AgAu₂BiO (space group I4/mmm) | r2SCAN+rVV10 | atomic volume: 18.5 Å3/atom
MoNi (space group P4/nmm), double counting: fixed, bands: r2scan, kelvin: 600 | r2SCAN+DMFT at 600 K with a fixed double counting, paramagnetic | energy gap from paramagnetic DMFT: 0.0 eV | DMFT mass renormalization: 1.26 | DMFT-calculated electronic heat capacity coefficient per f.u.: 4.9 mJ/(mol K²) | largest long-time local moment (z component, paramagnetic DMFT): 0.08 Bohr magnetons | maximum DMFT instantaneous local moment √⟨m_z²⟩: 1.74 Bohr magnetons
TiWF₆ (space group P1̄) | r²SCAN | mass per unit volume: 5.19 g/cm³ | energy relative to the most stable decomposition products: 179 meV per atom | cohesive energy of the solid: 5.17 eV atom⁻¹
LaSc₂Ge₃ (space group P2₁/c) | r²SCAN (remark: the magnetic order is undecided) | magnetic moment per atom: 0.06 μ_B/atom
Co₃AlO₆ (space group R3) | r²SCAN | atomic volume: 8.5 Å3/atom
La2TiWS6 (space group P1) | r2SCAN+rVV10 | atomic volume: 20.9 Å3/atom
1T-TiSe₂ | r2SCAN+D4 | atomic volume: 22.3 Å3/atom [experiment: volume 21.80 Å³/atom (diffraction)]
BiGeRuO7 (space group C2221) | r2SCAN+rVV10 | mass per unit volume: 6.24 g/cm³ | energy relative to the most stable decomposition products: 81 meV per atom | cohesive energy of the solid: 4.57 eV atom⁻¹
LiGaS2 (space group I-42d) | r2SCANh | heat of formation: -1.22 eV atom⁻¹
Cd₃Be₂O₅ (space group P4₂/mnm) | r²SCAN | heat of formation: -1.85 eV atom⁻¹
Ta₃Mn₃C (space group I4₁md) | r²SCAN | G: 135 GPa | Young's modulus: 317 GPa
Ga2TaTe5 (space group P21/m) | r2SCAN+rVV10 | mass per unit volume: 6.52 g/cm³ | energy relative to the most stable decomposition products: 53 meV per atom | cohesive energy of the solid: 3.71 eV atom⁻¹ | N(EF): 0.29 per eV per atom